{"formula": "orthorhombic cadmium iodide CdI₃", "sg": "Pmmn", "xc": "r²SCAN+rVV10", "energy of formation [eV/atom]": -0.46}
{"formula": "tetragonal barium platinum iridium nitride Ba₂PtIrN₂", "sg": "P4/mmm", "xc": "DFT-r2SCAN", "energy of formation [eV/atom]": -0.75}
{"formula": "rhombohedral palladium indium telluride PdIn₂Te₃", "sg": "R3̄m", "xc": "DFT-PBEsol", "energy of formation [eV/atom]": -0.26}
{"formula": "tetragonal silver strontium nitride AgSrN", "sg": "P4₂/mmc", "xc": "DFT-PBE", "energy of formation [eV/atom]": -0.21}
{"formula": "orthorhombic Sr₂Be₂AsP₃", "sg": "Imm2", "xc": "DFT-r2SCAN", "energy of formation [eV/atom]": -0.84}
{"formula": "ZrRu3C", "sg": "Pm-3m", "xc": "DFT-r2SCAN", "energy of formation [eV/atom]": -0.37}
{"formula": "tetragonal strontium hydride SrH", "sg": "P4/nmm", "xc": "vdW-DF3-opt2", "energy of formation [eV/atom]": -0.45}
{"formula": "monoclinic potassium holmium titanium oxide KHoTi₂O₆", "sg": "C2/m", "xc": "DFT-r2SCAN", "energy of formation [eV/atom]": -3.32}
{"formula": "hexagonal scandium vanadium carbide ScVC₂", "sg": "P6₃/mmc", "xc": "DFT-r2SCAN", "energy of formation [eV/atom]": -0.65}
{"formula": "orthorhombic ZrSiSb", "sg": "Pnma", "xc": "DFT-r2SCAN", "energy of formation [eV/atom]": -0.59}
{"formula": "tetragonal LaSbO₂Se", "sg": "I4mm", "xc": "DFT-r2SCAN", "energy of formation [eV/atom]": -2.19}
{"formula": "monoclinic Rb₂BiCl₃F₂", "sg": "Pm", "xc": "r²SCAN+rVV10", "energy of formation [eV/atom]": -2.23}
{"formula": "rhombohedral potassium iridium sulfide KIrS₂", "sg": "R3̄m", "xc": "DFT-r2SCAN", "energy of formation [eV/atom]": -0.88}
{"formula": "TlSe-type InTe", "experiment": "formation enthalpy = -17.2 kcal/mol (298 K)", "xc": "DFT-r2SCAN", "energy of formation [eV/atom]": -0.39}
{"formula": "tetragonal sodium bismuth titanium oxide NaBiTi₂O₆", "sg": "P4mm", "xc": "DFT-r2SCAN", "energy of formation [eV/atom]": -2.59}
{"formula": "tetragonal Ta-Hg-Pb-Bi compound TaHgPbBi", "sg": "P4/nmm", "xc": "DFT-r2SCAN", "energy of formation [eV/atom]": 0.07}
{"formula": "tetragonal cesium indium tin telluride CsInSnTe₄", "sg": "I4̄", "xc": "DFT-r2SCAN", "energy of formation [eV/atom]": -0.61}
{"formula": "triclinic PbSn(BF₄)F₃", "sg": "P1", "xc": "DFT-r2SCAN", "energy of formation [eV/atom]": -2.77}
{"formula": "LaNiSiH", "sg": "P-6m2", "xc": "DFT-r2SCAN", "energy of formation [eV/atom]": -0.59}
{"formula": "K2Be3As3", "sg": "P-62m", "xc": "r²SCAN+rVV10", "energy of formation [eV/atom]": -0.31}
{"formula": "orthorhombic lead cadmium oxide PbCd₂O₄", "sg": "Pbam", "xc": "DFT-r2SCAN", "energy of formation [eV/atom]": -1.18}
{"formula": "NaPb2Sn", "sg": "P4/mmm", "xc": "r²SCAN+rVV10", "energy of formation [eV/atom]": -0.12}
{"formula": "Na3AgS2", "sg": "Ibam", "xc": "rev-vdW-DF2", "energy of formation [eV/atom]": -0.91}
{"formula": "LiCa2Pt2", "sg": "Immm", "xc": "DFT-r2SCAN", "energy of formation [eV/atom]": -0.89}
{"formula": "rhombohedral neodymium aluminum oxide NdAlO₃", "sg": "R3̄c", "experiment": "formation enthalpy = -1794.1 kJ/mol (perovskite, 298 K)", "xc": "DFT-r2SCAN", "energy of formation [eV/atom]": -3.58}
{"formula": "trigonal Sn₂Sb₂Te₅", "sg": "P3̄m1", "xc": "optB86b-vdW", "energy of formation [eV/atom]": -0.20}
{"formula": "monoclinic thallium tin sulfide Tl₂SnS₃", "sg": "C2/m", "xc": "r²SCAN+rVV10", "energy of formation [eV/atom]": -0.50}
{"formula": "rhombohedral niobium boride NbB₂", "sg": "R3̄m", "experiment": "NbB2 (P6/mmm): formation enthalpy = -181 kJ/mol (298 K, direct synthesis calorimetry)", "xc": "DFT-r2SCAN", "energy of formation [eV/atom]": -0.72}
{"formula": "TlOH", "sg": "Pnma", "experiment": "TlOH (phase not stated): formation enthalpy = -240.4 kJ/mol (298.15 K)", "xc": "HSE06+D3", "energy of formation [eV/atom]": -0.79}
{"formula": "triclinic neodymium titanium oxide Nd₂Ti₂O₇", "sg": "P1̄", "xc": "DFT-r2SCAN", "energy of formation [eV/atom]": -3.58}
{"formula": "rhombohedral barium mercury bromide Ba₂HgBr₆", "sg": "R3̄", "xc": "DFT-r2SCAN", "energy of formation [eV/atom]": -1.80}
{"formula": "trigonal Cd(OH)Cl", "sg": "P3m1", "experiment": "Cd(OH)Cl (P63mc): formation enthalpy = -119 kcal/mol (298 K)", "xc": "r²SCAN+D4", "energy of formation [eV/atom]": -1.32}